{"compound": "GeSe(100) with a hexagonal BN(0001) overlayer", "method": "r2SCAN+rVV10", "work of separation [J/m²]": 0.340, "shortest distance across [Å]": 3.44, "interface dipole [eV]": -0.272}
{"compound": "HfSiO4", "space_group": "I41/amd", "method": "DFT (r2SCAN)", "volume [Å³/atom]": 10.8, "measured": "volume = 10.73 Å³/atom (diffraction)"}
{"compound": "MnS(100) grown on triclinic HfZrO₄(001) [baddeleyite (001)]", "method": "r2SCAN+rVV10 with HSE06 band edges", "valence offset (film less substrate) [eV]": 2.78, "conduction offset (film less substrate) [eV]": 0.230}
{"compound": "P63/mmc Hf2S(0001) on P63/mmc CuAlO2(10-10)", "method": "r2SCAN+rVV10", "remark": "this method failed a lab check: work of separation", "work of separation [J/m²]": 3.32}
{"compound": "cubic C(110) grown on ScNiBi(110)", "method": "r2SCAN+rVV10 with HSE06 band edges", "valence offset (film less substrate) [eV]": -1.13, "conduction offset (film less substrate) [eV]": 3.97}
{"compound": "CaF₂(110) grown on RuSi(110)", "method": "r2SCAN+rVV10 with HSE06 band edges", "valence offset (film less substrate) [eV]": -5.35, "conduction offset (film less substrate) [eV]": 3.45}
{"compound": "CaZn₂P₂(10-11) with a KBr(110) overlayer", "method": "r2SCAN+rVV10", "work of separation [J/m²]": 0.406, "shortest distance across [Å]": 2.66, "interface dipole [eV]": -1.07}
{"compound": "ML WSi₂N₄ supported on Pt(111)", "method": "r2SCAN+rVV10", "unrelaxed work of separation [J/m²]": 0.554, "spacing [Å]": 3.11, "work function of the contact [eV]": 5.82, "change of vacuum level on adding the sheet [eV]": -0.951}
{"compound": "Y4GeN3", "space_group": "P63/mmc", "method": "DFT (r2SCAN)", "strain at the best match to ZnO(0001) that keeps its symmetry [%]": 7.1, "smallest cell that fits ZnO(0001) within 2% [Å²]": 172, "strain at the best simple match to ZnO(0001) that keeps its symmetry [%]": 7.3, "strain at the best simple match to ZnO(0001) [%]": 7.3}
{"compound": "ZnₓCd₁₋ₓTe (x = 0.625)/Hg₀.₃₁₂₅Zn₀.₄₃₇₅Cd₀.₁₂₅Mg₀.₁₂₅Te interface on a (001) Zn₀.₇₅Cd₀.₂₅Te substrate", "method": "HSE06 with spin–orbit coupling", "electron barrier from the first layer into the second [eV]": -0.419, "hole barrier from the first layer into the second [eV]": -0.116, "calculated first layer's gap [eV]": 1.62, "calculated second layer's gap [eV]": 1.09}
{"compound": "Pd(001) on LaGaO3(010) (orthorhombic perovskite structure)", "method": "r2SCAN+rVV10 with HSE06 band edges", "electron barrier [eV]": 3.44}
{"compound": "ML PtSe₂ supported on Ti₃C₂Cl₂", "method": "r2SCAN+rVV10 with HSE06 band edges", "remark": "this method failed a lab check: a barrier's change between two contacts, against spectra", "electron barrier [eV]": 0.538, "hole barrier [eV]": 1.20}
{"compound": "IrSi(101) with an In(001) overlayer", "method": "r2SCAN+rVV10", "shortest distance across [Å]": 2.71, "contact potential [eV]": -1.24}
{"compound": "R32 Ni3Se2(01-12) on P6322 SrTa4O11(10-12)", "method": "r2SCAN+rVV10 with HSE06 band edges", "remark": "this method failed a lab check: a barrier's change between two metals on one substrate", "electron barrier [eV]": 2.03, "hole barrier [eV]": 2.88}
{"compound": "monolayer GaSe on Ru(0001)", "method": "r2SCAN+rVV10", "unrelaxed work of separation [J/m²]": 1.18, "spacing [Å]": 2.35, "work function of the contact [eV]": 5.07, "change of vacuum level on adding the sheet [eV]": -0.818}
{"compound": "Fm-3m KCl(100) on C2/c SrGa4O7(001)", "method": "r2SCAN+rVV10", "work of separation [J/m²]": 0.435, "shortest distance across [Å]": 2.34, "interface dipole [eV]": -1.85}
{"compound": "PbZrO₃(011) grown on GeSe(100)", "method": "r2SCAN+rVV10 with HSE06 band edges", "valence offset (film less substrate) [eV]": -2.46, "conduction offset (film less substrate) [eV]": -0.256}
{"compound": "Rh on Cd2SeTe(110)", "method": "r2SCAN with HSE06 band edges", "remark": "this method failed a lab check: a barrier's change between two contacts on one III–V crystal; this method failed a lab check: a barrier's change between two nitrides or other such compounds on Si or Ge", "electron barrier [eV]": -0.150, "hole barrier [eV]": 1.25}
{"compound": "CdZnTe₂(100) [zincblende (110)] with a TaP(101) overlayer, coincidence cell 2", "method": "r2SCAN+rVV10", "remark": "this method failed a lab check: work of separation", "work of separation [J/m²]": 1.22}
{"compound": "LaMoN3", "space_group": "C2/c", "method": "DFT (r2SCAN)", "volume [Å³/atom]": 16.3}
{"compound": "SrHCl(001) grown on LaSF(001), coincidence cell 2", "method": "r2SCAN+rVV10 with HSE06 band edges", "valence offset (film less substrate) [eV]": -0.148, "conduction offset (film less substrate) [eV]": 2.54}
{"compound": "Fm-3m Th(100) on Imma BaAg2(011)", "method": "r2SCAN+rVV10", "work of separation [J/m²]": 1.31, "shortest distance across [Å]": 2.96, "contact potential [eV]": 1.37}
{"compound": "F-43m BeSe(110) on Fm-3m K2Se(111)", "method": "r2SCAN+rVV10", "work of separation [J/m²]": 0.155, "shortest distance across [Å]": 3.27, "interface dipole [eV]": 0.415}
{"compound": "BeSe(100) with a P₂O₅(100) overlayer", "method": "r2SCAN+rVV10", "work of separation [J/m²]": 0.315, "shortest distance across [Å]": 1.70, "interface dipole [eV]": -1.39}
{"compound": "InP(110) grown on InSb(110)", "method": "r2SCAN+rVV10 with HSE06 band edges", "valence offset (film less substrate) [eV]": -0.599, "conduction offset (film less substrate) [eV]": 0.694}
{"compound": "SiS₂(010) grown on Sr₃Sn₂O₇(100)", "method": "r2SCAN+rVV10 with HSE06 band edges", "valence offset (film less substrate) [eV]": -1.76, "conduction offset (film less substrate) [eV]": -2.02}
{"compound": "KTaO3/K0.5Na0.5Ta0.25Sb0.75O3 on SrTiO3(001)", "method": "a dielectric-dependent hybrid with spin–orbit coupling", "remark": "this method failed a lab check: barrier for electrons", "electron barrier from the first layer into the second [eV]": -0.299}
{"compound": "Al₃Ru/amorphous SiO₂ stack", "method": "r2SCAN with HSE06 band edges", "remark": "a learned potential made the glass; doubtful", "hole barrier [eV]": 5.35}
{"compound": "Lu(0001) on BeP₂(11-1)", "method": "r2SCAN+rVV10 with HSE06 band edges", "remark": "this method failed a lab check: a barrier's change between two metals on one substrate", "electron barrier [eV]": 0.503, "hole barrier [eV]": 1.04}
{"compound": "GaAs(100) grown on SiO₂(001) (I-42d)", "method": "r2SCAN+rVV10 with HSE06 band edges", "valence offset (film less substrate) [eV]": 3.93, "conduction offset (film less substrate) [eV]": -2.59}
{"compound": "Bi₂Te₃(0001) with a TiN(100) overlayer", "method": "r2SCAN+rVV10", "shortest distance across [Å]": 3.07, "interface dipole [eV]": -1.24}
{"compound": "amorphous Hf0.5Si0.5O1.22N0.52 on GaN", "method": "r2SCAN with hybrid band edges", "remark": "a learned potential made the glass", "hole barrier [eV]": 0.135}